{"formula": "BaScSiH", "sg": "P3m1", "case": "in the BaAlSiH lattice", "xc": "DFT (PBEsol)", "mean nearest-neighbor separation [Å]": 2.256, "average distance from the Sc site to the atoms in its nearest-neighbour shell [Å]": 1.984}
{"formula": "Mg3Se2Te", "sg": "P63mc", "xc": "PET-OMAD-S+D3(BJ) (machine-learned potential)", "E_f [eV/atom]": -1.02}
{"formula": "Li2NbSe2", "sg": "P-4m2", "case": "+1.6% biaxial strain in the (001) plane", "xc": "DFT (r2SCAN)", "average volume per atom [Å3/atom]": 20.8}
{"formula": "L12 Fe3Ga", "xc": "DFT (PBEsol)", "remark": "without LO-TO splitting", "top zone-centre optical mode [cm⁻¹]": 302}
{"formula": "Hf3ZrS5Se3", "sg": "Cm", "case": "-0.5% (100) biaxial strain", "xc": "r²SCAN+D3(BJ)", "calculated band-gap energy [eV]": 0.80}
{"formula": "ordered RuBr1.5I1.5", "sg": "Amm2", "case": "-1.2% (100) biaxial strain", "xc": "PBE+D3(BJ)", "D(E) averaged from about 0.2 eV below to about 0.2 eV above EF [states/eV per atom]": 0.768, "energy relative to the unstrained structure [meV/atom]": 0.962, "average in-plane normal stress (+ tensile, − compressive) [GPa]": -0.440}
{"formula": "rock-salt NaF", "sg": "Fm-3m", "case": "at 8 GPa", "xc": "rSCAN", "average volume per atom [Å3/atom]": 10.9, "experiment": "NaF (Fm-3m) at ambient pressure: volume = 12.44 Å³/atom (303 K, diffraction)"}
{"formula": "RbAg3O2", "sg": "P-3m1", "case": "in the CsAg3O2 lattice", "xc": "HSE06@PBE", "calculated direct gap Eg,dir [eV]": 2.485}